Simulation summary

Q: What does DFT-r2SCAN give for In2TeS (Ima2) (at 2 GPa)?
A: The maximum distance from Te to its first-shell neighbors is 2.808 Å and the volumetric change is -6.806 %.

Task: estimate the rSCAN result for MnIr (P4/mmm, No. 123) (remark: not the ground state).
Answer: density of electronic states g(E) within roughly 0.2 eV on either side of the Fermi level 0.757 states/eV per atom, Fermi velocity averaged over the Fermi surface 5.081 10⁵ m/s, near-E_F spin polarization 20.36 % and maximum spin magnetic moment on a single atom 3.143 μB

Task: estimate the DFT-PBE result for Pb2ZrTiO6 (Pmm2) (remark: doubtful).
Answer: harmonic average of the effective mass of holes over crystal directions 0.574 m0

Q: What does DFT-PBEsol give for AlInCu2O4 (C2/m, No. 12) (uniaxial strain ∥ [100]: -0.5%)?
A: The mean atomic volume is 11.7 Å3/atom.

Q: What does DFT-r2SCAN give for Pt2CoHfSi4 (Pm, No. 6)?
A: The density of electronic states g(E) within roughly 0.2 eV on either side of the Fermi level is 0.400 states/eV per atom.

Q: What does DFT-PBE give for NiPdIr2Si4 (Pm, No. 6) (+1.5% shear deformation between [100] and [010])?
A: The density of electronic states g(E) within roughly 0.2 eV on either side of the Fermi level is 0.261 states/eV per atom, the strain-induced change in total energy is 0.846 meV per atom and the τ is 1.267 GPa.

Task: estimate the DFT-PBEsol result for Ge5C (I-4m2, No. 119).
Answer: mean atomic volume 18.9 Å3/atom

Q: What does DFT-PBEsol give for B2 CoFe (Pm-3m) (+2% biaxial strain in the (001) plane)?
A: The density of electronic states g(E) within roughly 0.2 eV on either side of the Fermi level is 0.717 states/eV per atom, the Fermi velocity averaged over the Fermi surface is 3.810 10⁵ m/s, the near-E_F spin polarization is -56.01 %, the maximum spin magnetic moment on a single atom is 2.750 μB, the strain-induced change in total energy is 7.826 meV per atom and the mean in-plane stress σ_∥ (positive = tensile) is 5.892 GPa.
In the lab, unstrained CoFe (CuZn type, Pm-3m) shows an ordered moment of 3 μB (for Fe, ordered state).

Task: estimate the PET-MAD-S 1.6 (machine-learned potential) result for ordered Ta0.4Nb0.6P (R-3m, No. 166).
Answer: VRH shear modulus G 56.35 GPa, isotropic Young's modulus in the Voigt–Reuss–Hill (VRH) scheme 150.6 GPa, C11 225.5 GPa, C12 110.4 GPa, C13 124.7 GPa and C33 211.5 GPa

Task: estimate the MACE-MPA-0+D3(BJ) (machine-learned potential) result for AlIn4Y3N8 (C222, No. 21).
Answer: mean atomic volume 12.9 Å3/atom

Q: What does DFT-r2SCAN give for Al9NbTaTi (Fmm2, No. 42) (+3% shear deformation between [001] and [010])?
A: The density of electronic states g(E) within roughly 0.4 eV on either side of the Fermi level is 0.252 states/eV per atom, the strain-induced change in total energy is 4.962 meV per atom and the τ is 3.400 GPa.

Task: estimate the DFT-HSE06 result for SnPb4S5 (I4/mmm, No. 139) (at p = 4 GPa).
Answer: theoretical band gap 0.24 eV
Measurements on Pb0.8Sn0.2S (alloy, Pnma) at ambient pressure find a band gap of 1.22 eV (295 K, diffuse reflectance).

Q: What does PET-OMAD-S (machine-learned potential) give for SrSnNbTiO6 (F-43m)?
A: The mean atomic volume is 12.4 Å3/atom.

Task: estimate the rVV10 result for InBN2 (Amm2, No. 38).
Answer: theoretical band gap 0.00 eV

Task: estimate the CHGNet 0.3.0 (machine-learned potential) result for BaLaSn2O6 (R32) (at 6 GPa).
Answer: mean atomic volume 14.1 Å3/atom

Task: estimate the DFT-PBEsol result for In3GaN4 (P3m1) (+0.5% biaxial strain in the (0001) plane).
Answer: ε_zz (z normal to the (0001) plane) -0.346 %

Task: estimate the DFT-PBEsol result for Ni3MnFe2B6 (Amm2, No. 38).
Answer: theoretical density 7.246 g/cm^3, average nearest-neighbor distance ⟨d_NN⟩ 1.953 Å, cell length a 2.987 Å, unit-cell parameter b 8.610 Å, c-axis lattice parameter 7.264 Å and average Mn-site bond length (7 nearest neighbors) 2.116 Å

Task: estimate the EAM (force field) result for NiPtW2 (Pmmm, No. 47) (+1.5% (001) biaxial strain, out-of-plane dimension fixed).
Answer: frequency of the lowest Γ-point optical mode (negative values denote imaginary frequencies) 33.10 cm⁻¹

Task: estimate the DFT-PBEsol result for CaPb3Se2S2 (P4/mmm).
Answer: VRH shear modulus G 30.88 GPa, isotropic Young's modulus in the Voigt–Reuss–Hill (VRH) scheme 78.42 GPa, C11 138.3 GPa, C12 16.03 GPa, C13 15.76 GPa and C33 139.0 GPa

Q: What does DFT-PBEsol give for Pd3Ni5 (I4/mmm, No. 139) (+1% (001) biaxial strain, out-of-plane dimension fixed)?
A: The density of electronic states g(E) within roughly 0.2 eV on either side of the Fermi level is 1.729 states/eV per atom, the near-E_F spin polarization is -79.73 % and the maximum spin magnetic moment on a single atom is 0.816 μB.

Q: What does MACE-MPA-0 (machine-learned potential) give for Ba2SbNbO6 (P4/mmm, No. 123)?
A: The VRH shear modulus G is 55.33 GPa, the isotropic Young's modulus in the Voigt–Reuss–Hill (VRH) scheme is 141.2 GPa, the C11 is 215.6 GPa, the C12 is 61.21 GPa, the C13 is 56.97 GPa and the C33 is 170.6 GPa.

Task: estimate the PET-OMAD-S (machine-learned potential) result for ordered Ta0.6Nb0.4N (Amm2, No. 38).
Answer: heat of formation -1.36 eV atom⁻¹

Task: estimate the DFT-PBE result for a two-dimensional crystal of ZrMoSe2Te2.
Answer: average nearest-neighbor distance ⟨d_NN⟩ 2.669 Å, vertical distance between the top and bottom atoms 3.566 Å, cell length a 3.647 Å, unit-cell parameter b 6.271 Å and average Mo-site bond length (6 nearest neighbors) 2.695 Å

Task: estimate the PET-MAD-S 1.6 (machine-learned potential) result for Al3Zr2Sc2 (P6/mmm, No. 191).
Answer: VRH shear modulus G 57.03 GPa, isotropic Young's modulus in the Voigt–Reuss–Hill (VRH) scheme 136.2 GPa, C11 152.0 GPa, C12 18.64 GPa, C13 43.24 GPa and C33 154.9 GPa